DFT results

crystal	space group	case	functional	remark	result	measured
KZnHfF7	Cmcm	-	PBE	-	density 4.70 g/cm^3; energy relative to competing phases 7 meV atom⁻¹; atomization energy per atom 4.82 eV/atom	-
BaBi3O5Cl	Cm	-	r²SCAN+rVV10	-	volume per atom 18.8 Å3/atom	-
ZnMnFe2O6	R3	-	PBE	-	magnetic moment per atom 0.00 Bohr magnetons per atom	-
NbMoH2	Pmna	nonmagnetic calculation	r²SCAN	-	incompressibility 210 GPa	-
EuBiO3	P4/nmm	-	r²SCAN+rVV10	-	enthalpy of formation -2.27 eV/atom	-
Na4Ca4La2O9	Cmmm	ion: Na, by: vacancy	the learned potential PET-MAD (on structures that it relaxed and DFT didn't)	-	Na vacancy migration barrier from a machine-learned potential 0.81 eV	-
K2FeCuSb2	P-4m2	-	r²SCAN	-	density 4.48 g/cm^3; atomization energy per atom 2.84 eV/atom	-
Ba(BF4)2	C2/m	-	r²SCAN	-	density 3.72 g/cm^3; atomization energy per atom 5.45 eV/atom	-
V3HC2O2	R-3m	-	PBE	-	magnetic moment per atom 0.00 Bohr magnetons per atom	-
GaHTe2	Cc	-	HSEsol	-	magnetic moment per atom 0.00 Bohr magnetons per atom	-
DyPtCuGe2	P4/nmm	-	PBE	-	incompressibility 114 GPa	-
Na2BeO2	Ibam	-	PBEsol, harmonic	-	lowest Γ-point optical phonon frequency (PBEsol, negative if imaginary) 150 cm^-1; highest zone-centre vibrational frequency in PBEsol neglecting LO–TO splitting 872 cm^-1; min ω_ph(q) over cell-doubling q (PBEsol, < 0 if imaginary) 91 cm^-1; largest imaginary phonon frequency from PBEsol (shown as negative, 0 if none) 0 cm^-1; upper edge of the PBEsol phonon spectrum 883 cm^-1; PBEsol mean phonon frequency ⟨ω⟩ 375 cm^-1	-
MnNbBr4Cl2	C2	-	r²SCAN+U+rVV10	the magnetic order is undecided	magnetic moment per atom 0.50 Bohr magnetons per atom	-
GaP	-	-	HSE06	-	computed VBM–CBM gap 2.28 eV	band gap = 2.26 eV (300 K)
CsInSn2Te6	P1	-	HSE06	-	computed minimum direct energy gap 1.77 eV	-
PrFe2SiC	Cmcm	-	PBE	-	density 6.85 g/cm^3; energy relative to competing phases 16 meV atom⁻¹; DOS at the Fermi level 0.70 per eV per atom	-